Simulation summary

When CsTlCl2 in P-3m1, No. 164 is calculated with PET-MAD-S 1.6 (machine-learned potential), the volume is 37.6 A^3/atom.
When YSc2Al2Sb5 in R3m is calculated with MACE-MPA-0 (machine-learned potential), the volume is 25.7 A^3/atom.
When SnReSe4 in P-3m1 (at 0.5 GPa) is calculated with LDA, the magnetization M is 0.14 Bohr magnetons per atom.
We ran LDA on a 2D sheet of HgZnBr4 and found that its CBM depth below vacuum is 4.78 eV.
When WCr3O8 in Cmmm, No. 65 is calculated with PBEsol, the volume is 10.0 A^3/atom.
We ran PBEsol on Li4CoCuIn2 in R3m, No. 160 (biaxial ε_∥ = +1.5%, (11-20) plane) and found that its magnetization M is 0.03 Bohr magnetons per atom.
When cubic perovskite PbTiO3 is calculated with PBE (remark: without LO-TO splitting), the highest-frequency Γ mode without LO–TO splitting is 462 cm⁻¹. In the lab, PbTiO3 (tetragonal, P4mm) shows a highest zone-centre phonon of 794 cm⁻¹ (single crystal, A1(LO3) mode, Raman).
When PtAu2CdZn4 in R-3m, No. 166 is calculated with PBEsol, the lattice parameter along the a axis is 4.432 Å, the cell parameter along the c axis is 21.78 Å, the calculated density is 12.95 g cm⁻³ and the mean nearest-neighbour distance is 2.635 Å.
When TiO2-II in Pbcn (+1.6% uniaxial strain along [001], other dimensions held) is calculated with Buckingham (force field) (remark: without LO-TO splitting), the highest-frequency Γ mode without LO–TO splitting is 827 cm⁻¹. Measurements on unstrained TiO2 (rutile, P42/mnm) find a highest zone-centre phonon of 24.78 THz (B2g mode, Raman scattering).
When Sn2Pt2SSe7 in P3m1, No. 156 is calculated with LDA (remark: doubtful: it includes the strain energy of another functional's geometry), the ΔH_f is -0.37 eV per atom.
When 4H-SnS2 is calculated with optB88-vdW, the Hill shear modulus is 22.34 GPa, the VRH Young's modulus is 55.90 GPa, the elastic constant C11 is 114.3 GPa, the elastic constant C12 is 30.78 GPa and the elastic constant C13 is 17.17 GPa.
We ran vdW-DF-C09 on Ir2Ni in P-3m1 and found that its electronic density of states near the Fermi level (within about 0.2 eV) is 1.348 states/eV per atom and its average v_F is 3.833 10⁵ m/s.
We ran PBE+D3 on Ge3Si3N8 in Imm2, No. 44 (biaxial ε_∥ = +3%, (001) plane) and found that its electron effective mass is 0.39 m_e.
When Co4GeSi3 in R3, No. 146 is calculated with r2SCAN, the lattice parameter along the a axis is 6.254 Å, the cell parameter along the c axis is 7.713 Å, the calculated density is 7.486 g cm⁻³, the mean nearest-neighbour distance is 2.310 Å, the shortest bond length from Co to its first coordination sphere is 2.299 Å and the longest Co–neighbour distance in the first coordination sphere is 2.760 Å.
When MgZnO2 in P3m1, No. 156 is calculated with PBE, the calculated E_g (direct) is 1.948 eV. In the lab, MgZnO2 (alloy, P63mc) shows a band gap of 4.5 eV (film).
When Ge2Sb2Se2Te3 in Cm, No. 8 is calculated with PBEsol, the shortest bond length from Se to its first coordination sphere is 2.530 Å and the longest Se–neighbour distance in the first coordination sphere is 3.244 Å.